- CaLa3Bi2 [P-4m2]: r2SCAN+rVV10 V/N 34.1 A^3/atom
- SrAg₂GeO₄ [I222]: DFT-r2SCAN V/N 14.7 A^3/atom
- CaTiBi₃ [Pbcm]: r2SCAN+rVV10 V/N 28.1 A^3/atom
- LiZnH3 [P21/m]: r2SCAN+rVV10 V/N 9.8 A^3/atom
- Mg4CuAu [I422]: DFT-r2SCAN V/N 18.9 A^3/atom
- NiCo₃As₃S₅ [R3]: DFT-r2SCAN V/N 14.5 A^3/atom
- SrCaCu2As2 [P-3m1]: DFT-r2SCAN V/N 21.0 A^3/atom
- Y₂GaS [R3̄m]: DFT-r2SCAN V/N 23.3 A^3/atom
- Nb₂AuB₂ [Cmmm]: DFT-r2SCAN V/N 12.7 A^3/atom
- TiMoP₂ [P3̄m1]: DFT-r2SCAN V/N 14.8 A^3/atom
- ordered RaSe₀.₅S₀.₅ [R3̄m]: r2SCAN+rVV10 V/N 37.5 A^3/atom
- C₅H₇N₃O₂S [P2₁/c]: r2SCAN+rVV10 V/N 9.8 A^3/atom [lab value: volume = 10.78 Å³/atom (293 K, diffraction)]